Simulation summary

formula  symmetry  system  lab value  theory  remark  result
hexagonal Sn6Fe6Tm  P6/mmm  -  -  DFT-PBE  4f levels left out  calculated gap between filled and empty bands at the mesh's k-points, which can be wider than the band gap (0 if under 0.1 eV) 0.00 eV
monoclinic HfZrBr$_{4}$Cl$_{4}$  P2  -  -  PBE+D3(BJ)  doubtful  hole mass (harmonic mean over directions) 1.612 m_e
rhombohedral ordered CdS$_{0.5}$Se$_{0.5}$  R$\bar{3}$m  -  -  PW91  -  volume 22 Å³ per atom
Pt  -  -  volume 15.09 Å³/atom (diffraction)  PET-OMAD-S (machine-learned potential)  -  volume 15 Å³ per atom
cubic PbZrO$_{3}$  -  -  -  DFT-HSE06  -  calculated band gap 3.5 eV
tetragonal FePt$_{2}$Ni$_{3}$  P4/mmm  -  -  DFT-PBEsol  -  volume 12 Å³ per atom
monoclinic Ba$_{2}$Sr$_{2}$Sn$_{3}$Si$_{5}$  Cm  (001) in-plane biaxial strain of -1%  -  DFT-r2SCAN  -  volume 28 Å³ per atom
trigonal Al$_{3}$PAs$_{2}$  P3m1  at p = 3 GPa  -  SevenNet-l3i5 (machine-learned potential)  -  volume 22 Å³ per atom
orthorhombic SmMo$_{2}$Fe$_{10}$  Immm  -  -  DFT-PBE  -  lattice constant a 4.717 Å; lattice constant b 8.562 Å; lattice constant c 8.626 Å
tetragonal BaTiO3  P4mm  +1.5% biaxial strain in the (100) plane  unstrained BaTiO3 (tetragonal, P4mm): smallest direct gap 3.05 eV (single crystal, 298 K, from k^2 extrapolation, optical absorption edge)  GW (G0W0@PBE)  -  calculated smallest direct gap 3.774 eV
tetragonal Cu$_{3}$Co$_{3}$Ni$_{4}$  P4mm  -  -  MACE-MPA-0 (machine-learned potential)  -  volume 11 Å³ per atom
tetragonal MgCdSn$_{2}$P$_{4}$  I$\bar{4}$  -  -  PET-OMat-S (machine-learned potential)  -  elastic constant C44 39.95 GPa; Poisson's ratio (Hill average) 0.277; longitudinal speed of sound in a polycrystal 4.854 km/s; transverse speed of sound in a polycrystal 2.698 km/s; elastic Debye temperature 302.6 K
orthorhombic NaLiAu$_{2}$Ge$_{2}$  Imm2  -  -  DFT-r2SCAN  -  longest distance from Li to its first shell of neighbours 3.715 Å
trigonal In$_{2}$GaAs$_{3}$  P3m1  cell parameters taken from In$_{2}$GaSb$_{3}$  -  MACE-MPA-0 (machine-learned potential)  -  elastic constant C44 18.22 GPa; Poisson's ratio (Hill average) 0.130; longitudinal speed of sound in a polycrystal 3.346 km/s; transverse speed of sound in a polycrystal 2.182 km/s; elastic Debye temperature 219.8 K
rutile MgF$_{2}$  -  at p = 5 GPa  MgF2 (P42/mnm) at ambient pressure: band gap 12.2 eV  DFT-HSE06  -  calculated band gap 9.8 eV
orthorhombic Li$_{2}$AgCl$_{3}$  Immm  ε$_{biax}$ = +2.4% in the (100) plane, all other strains zero  -  DFT-PBEsol  -  lowest optical phonon at the zone centre (negative if imaginary) 31.96 cm⁻¹; mean electronic relative permittivity 3.651; long-wavelength refractive index (mean over directions) 1.911